When wurtzite InN in P6$_3$mc, No. 186 is calculated with PET-OMAD-S (machine-learned potential) (remark: without LO-TO splitting), the highest-frequency Γ mode without LO–TO splitting is 554 cm⁻¹. In experiments on InN (F-43m), the highest zone-centre phonon is 457 cm⁻¹ (film, Raman scattering).

We ran BLYP on HfN in Fm-3m, No. 225 (cell parameters taken from TiN) (remark: without LO-TO splitting) and found that its highest-frequency Γ mode without LO–TO splitting is 646 cm⁻¹.

We ran PET-MAD-S 1.6 (machine-learned potential) on InBSH$_4$ in F-43m, No. 216 (remark: without LO-TO splitting) and found that its highest-frequency Γ mode without LO–TO splitting is 2360 cm⁻¹.

When CaMg$_2$Sb$_2$ in P-3m1, No. 164 (biaxially strained by +2.4% in the (10-10) plane) is calculated with DFT-PBEsol (remark: without LO-TO splitting), the highest-frequency Γ mode without LO–TO splitting is 237 cm⁻¹.

When InGaN2 in Pmc21 (+0.75% uniaxial strain along [010]) is calculated with DFT-PBEsol (remark: without LO-TO splitting), the highest-frequency Γ mode without LO–TO splitting is 645 cm⁻¹.

When SiSn in Fm-3m is calculated with WC (remark: without LO-TO splitting), the highest-frequency Γ mode without LO–TO splitting is 197 cm⁻¹.

We ran DFT (LDA) on GaAlNP in P3m1, No. 156 (ε_[0001] = +1%, uniaxial) (remark: without LO-TO splitting) and found that its highest-frequency Γ mode without LO–TO splitting is 548 cm⁻¹.

When PbZnTe2 in P-4m2 is calculated with DFT (LDA) (remark: without LO-TO splitting), the highest-frequency Γ mode without LO–TO splitting is 167 cm⁻¹.

When Li$_2$Be$_2$GeS in P4mm, No. 99 is calculated with DFT-PBE (remark: without LO-TO splitting), the highest-frequency Γ mode without LO–TO splitting is 525 cm⁻¹.

When SnZn$_3$O$_4$ in P4/mmm, No. 123 is calculated with DFT-PBEsol (remark: without LO-TO splitting), the highest-frequency Γ mode without LO–TO splitting is 517 cm⁻¹.

We ran DFT (LDA) on a sheet of MoWTe$_4$ (in-plane ε$_{xx}$ = ε$_{yy}$ = +1.5%) (remark: without LO-TO splitting) and found that its highest-frequency Γ mode without LO–TO splitting is 288 cm⁻¹.

When CuAgAl in Pmmm, No. 47 is calculated with PET-OMat-S (machine-learned potential) (remark: without LO-TO splitting), the highest-frequency Γ mode without LO–TO splitting is 311 cm⁻¹.

We ran CHGNet 0.3.0+D3(BJ) (machine-learned potential) on SiBr3 in C2/m (remark: without LO-TO splitting) and found that its highest-frequency Γ mode without LO–TO splitting is 424 cm⁻¹.

We ran PET-MAD-S 1.6 (machine-learned potential) on InSbAl$_2$As$_4$ in Pm, No. 6 (remark: without LO-TO splitting) and found that its highest-frequency Γ mode without LO–TO splitting is 372 cm⁻¹.

We ran DFT-PBE on AuCuO in Cmme, No. 67 (remark: without LO-TO splitting) and found that its highest-frequency Γ mode without LO–TO splitting is 647 cm⁻¹.

We ran DFT-PBE on Sn3Si2GeO12 in P2 (at 2.5 GPa) (remark: without LO-TO splitting) and found that its highest-frequency Γ mode without LO–TO splitting is 988 cm⁻¹.